1. Ba$_2$Sr$_2$InGa$_3$Al$_4$ (I4mm, #107), sheared by +1.5% between the [110] and [001] axes: DFT-HSE06 theoretical VBM–CBM gap 0.0 eV
2. In$_2$SbGaAlAs$_5$ (Cm, #8): DFT-HSE06 theoretical VBM–CBM gap 0.7 eV
3. K$_4$LiI$_5$ (R$\bar{3}$m, #166): HISS+SOC theoretical VBM–CBM gap 4.9 eV
4. orthorhombic WP, +4.5% biaxial strain parallel to (001): DFT-HSE06 theoretical VBM–CBM gap 0.0 eV [experiment: unstrained WP (Pnma): band gap = 0 eV (a metal, no gap)]